Simulation summary

Q: What does WC give for TiCu4 [I4/m] (remark: doubtful: it includes the strain energy of another functional's geometry)?
A: The formation enthalpy is -0.09 eV per atom.
In the lab, TiCu4 (Pnma) shows a formation enthalpy of -27.65 kJ/mol, or -0.05731 eV/atom (calorimetry).

Task: estimate the PET-OMAD-S (machine-learned potential) result for CaSn₂S₄ [#40].
Answer: formation enthalpy -0.89 eV per atom

Task: estimate the MACE-MPA-0 (machine-learned potential) result for LaIr₂B₂C [#139].
Answer: formation enthalpy -0.60 eV per atom

Q: What does HSE06 give for HfTiAg2 [P4mm] (remark: doubtful: it includes the strain energy of another functional's geometry)?
A: The formation enthalpy is -0.05 eV per atom.

Task: estimate the r2SCAN+SOC result for HfAuN [#59].
Answer: formation enthalpy -1.25 eV per atom

Task: estimate the HSE06 result for La₄AsTe₃ [#139].
Answer: formation enthalpy -1.83 eV per atom

Q: What does PBEsol give for Y₃Sc₃RhPbSi [#174]?
A: The formation enthalpy is -0.63 eV per atom.

Task: estimate the PBEsol result for Sr₃CoC₃P₂N [#6].
Answer: formation enthalpy -0.34 eV per atom

Task: estimate the PBEsol+D3 result for RbAu₂AsS₄ [#23] (remark: doubtful: it includes the strain energy of another functional's geometry).
Answer: formation enthalpy -0.33 eV per atom

Q: What does rVV10 give for a sheet of TaW2S4Se2 [Cm] (1 layer)?
A: The formation enthalpy is -0.74 eV per atom.

Task: estimate the MACE-MPA-0 (machine-learned potential) result for Cs2NaMnH6 [P-3m1].
Answer: formation enthalpy -0.21 eV per atom

Q: What does r2SCAN give for Nb₂Pt₂Ag₅Pd₃ [#8]?
A: The formation enthalpy is -0.15 eV per atom.